At the r2SCAN+SOC level, tetragonal RhAuIn4 [P4/mmm] shows an average DOS within approximately ±0.4 eV of the Fermi level of 0.407 states/eV per atom.
At the PBEsol level, monoclinic Ir3SiGe [P2/c] (superlattice with a 2 + 2 repeat) shows an average DOS within approximately ±0.4 eV of the Fermi level of 0.242 states/eV per atom.
According to PBEsol, tetragonal NiPdB [P4/mbm] (superlattice with a 1 + 1 repeat) has an average DOS within approximately ±0.4 eV of the Fermi level of 0.572 states/eV per atom.
According to MS1, CdZr3 [I4/mmm] has an average DOS within approximately ±0.4 eV of the Fermi level of 0.954 states/eV per atom.
According to r2SCAN+rVV10, monoclinic ZrSnS2TeSe [Pm] (superlattice with a 1 + 1 repeat) has an average DOS within approximately ±0.4 eV of the Fermi level of 0.177 states/eV per atom.
At the PBEsol+SOC level, cubic Nb3Sb [Pm-3n] shows an average DOS within approximately ±0.4 eV of the Fermi level of 0.761 states/eV per atom.
At the vdW-DF3-opt1 level, Ni3Sb [Pm-3m] shows an average DOS within approximately ±0.4 eV of the Fermi level of 0.772 states/eV per atom.
According to HSE06, trigonal Y2Pt2NiPdIn2 [P3m1] (superlattice with a 1 + 1 repeat) has an average DOS within approximately ±0.4 eV of the Fermi level of 0.462 states/eV per atom.
At the vdW-DF2 level, Fe2InS2 [I4/mmm] shows an average DOS within approximately ±0.4 eV of the Fermi level of 0.434 states/eV per atom.
According to r²SCAN, tetragonal CrFeNi8 [P4/m] (superlattice with a 1 + 1 repeat) has an average DOS within approximately ±0.4 eV of the Fermi level of 1.100 states/eV per atom, a spin polarization near EF of -36.32 % and a largest atomic spin magnetic moment of 3.111 μB.
At the r²SCAN level, trigonal Na2TiAlTe4 [P-3m1] (superlattice with a 2 + 2 repeat) shows an average DOS within approximately ±0.4 eV of the Fermi level of 0.306 states/eV per atom, a spin polarization near EF of 87.45 % and a largest atomic spin magnetic moment of 0.935 μB.
According to LDA, BaPdRuGe2 [I-4m2] has an average DOS within approximately ±0.4 eV of the Fermi level of 0.384 states/eV per atom.
At the r²SCAN level, SrCaRh2O2 [Pmmm] (2 + 2 superlattice) shows an average DOS within approximately ±0.4 eV of the Fermi level of 0.627 states/eV per atom.
According to r²SCAN, orthorhombic Sc6SiGeS4 [Pmmn] (superlattice with a 2 + 2 repeat) has an average DOS within approximately ±0.4 eV of the Fermi level of 0.310 states/eV per atom.
At the AM05 level, tetragonal CdHgTe2 [P4/nmm] (superlattice with a 2 + 2 repeat) shows an average DOS within approximately ±0.4 eV of the Fermi level of 0.490 states/eV per atom.
At the revTPSS level, tetragonal Sr2Ag2Pd2ZnGe3 [P-4m2] (superlattice with a 1 + 1 repeat) shows an average DOS within approximately ±0.4 eV of the Fermi level of 0.442 states/eV per atom.
At the r²SCAN level, orthorhombic La2Au2AlInGa4 [Pmm2] (superlattice with a 2 + 2 repeat) shows an average DOS within approximately ±0.4 eV of the Fermi level of 0.278 states/eV per atom.
At the PBEsol level, VPd2 [Immm] shows an average DOS within approximately ±0.4 eV of the Fermi level of 0.826 states/eV per atom.
According to v2-sregTM, rutile-type CuF2 [P4_2/mnm] has an average DOS within approximately ±0.4 eV of the Fermi level of 0.330 states/eV per atom, a spin polarization near EF of -97.28 % and a largest atomic spin magnetic moment of 0.777 μB. Experiment gives CuF2 (monoclinic distorted rutile, P21/c) an ordered moment of 0.75 μB (for Cu, neutron powder diffraction).
At the SCAN level, tetragonal Ta2Zr2In2AlGa [P4mm] (superlattice with a 1 + 1 repeat) shows an average DOS within approximately ±0.4 eV of the Fermi level of 0.439 states/eV per atom.
At the TASK level, monoclinic PdCuSe4 [P2/m] shows an average DOS within approximately ±0.4 eV of the Fermi level of 0.404 states/eV per atom.
According to TASK, HfFe2Al [Fm-3m] has an average DOS within approximately ±0.4 eV of the Fermi level of 0.851 states/eV per atom, a spin polarization near EF of -47.30 % and a largest atomic spin magnetic moment of 2.476 μB.
According to PBEsol, CuPtAl3 [P2/c] (2 + 2 superlattice) (remark: doubtful: the k-mesh, or the interpolation on it, may be too coarse) has an average DOS within approximately ±0.4 eV of the Fermi level of 0.188 states/eV per atom.
At the r²SCAN level, Sr2LiAgIn4Sn2 [Aem2] (2 + 2 superlattice) shows an average DOS within approximately ±0.4 eV of the Fermi level of 0.220 states/eV per atom.